LiHf$_{2}$Cl$_{6}$ (P-31m), at 2 GPa
functional: WC+SOC
theoretical band gap: 0.0 eV

NpAsTe (P4/nmm), +3% uniaxial strain along [001]
functional: HSE
theoretical band gap: 0.0 eV

Sn$_{2}$GeSiN$_{4}$ (I-4)
functional: LAK
remark: doubtful: so small a gap may close between the k-points
theoretical band gap: 0.1 eV

NaPuCO5 (P63/mmc, #194), +2.4% (11-20) biaxial strain
functional: PBE0
theoretical band gap: 5.2 eV

Y$_{3}$O$_{4}$Br (P4/mmm)
functional: PBE0-1/3
theoretical band gap: 4.4 eV

Sr$_{4}$PBiS (I4mm), at 3 GPa
functional: GGA-PBEsol
theoretical band gap: 0.6 eV

GeSiO$_{4}$ (I4$_{1}$md), -3% biaxial strain in the (001) plane
functional: GGA-PBEsol
theoretical band gap: 3.4 eV

Y$_{2}$CoReCSi$_{2}$ (Cm)
functional: r²SCAN
theoretical band gap: 0.0 eV

Mg$_{2}$HgZnS$_{4}$ (R3m)
functional: HSE
theoretical band gap: 2.1 eV

SrPb2Hf3O9 (Cmmm)
functional: HSE
theoretical band gap: 4.3 eV

KCdInCl$_{6}$ (P312), on the lattice of RbCdInCl6
functional: r²SCAN
theoretical band gap: 4.2 eV

beta-CuCNS (P6$_{3}$mc)
functional: GW (G₀W₀@PBE)
theoretical band gap: 3.2 eV
experiment: band gap 3.6 eV

BaSeP$_{2}$O$_{8}$ (C2/m), -1.5% biaxial strain in the (001) plane
functional: DD-r2SCANH
theoretical band gap: 5.4 eV

Cs$_{3}$NbO$_{2}$S$_{2}$ (Imm2), on the lattice of Cs3VO2S2
functional: HSE
theoretical band gap: 4.2 eV

Ge$_{3}$Si$_{3}$N$_{8}$ (R3), +1.5% uniaxial strain along [0001]
functional: LC-ωPBE
theoretical band gap: 10.4 eV

YAu$_{2}$SnAl (P4/nmm)
functional: LAK
theoretical band gap: 0.0 eV

Ba$_{4}$CuAuSb$_{2}$ (P4/mmm), on the lattice of Ba4CuAuAs2
functional: BEEF-vdW
theoretical band gap: 0.4 eV

ZnAl$_{2}$GeN$_{4}$ (I-42m)
functional: DD-r2SCANH
theoretical band gap: 4.8 eV

Pd$_{5}$Ag (C2/m), +2% biaxial strain in the (001) plane, other dimensions held
functional: r2SCAN-L
theoretical band gap: 0.0 eV

Sb$_{2}$SO$_{6}$ (Ccce), on the lattice of Sb2SeO6
functional: SCAN
theoretical band gap: 2.3 eV

BaPtTeS$_{6}$ (P312)
functional: HSE
theoretical band gap: 1.4 eV

CaLa$_{2}$ZrO$_{6}$ (R-3)
functional: LMBJ
theoretical band gap: 4.6 eV

Cu$_{4}$P$_{2}$O$_{9}$ (Pnma)
functional: HSE
theoretical band gap: 3.5 eV

IrCu5 (R32), -0.75% biaxial strain in the (10-10) plane
functional: GGA-PBEsol
theoretical band gap: 0.0 eV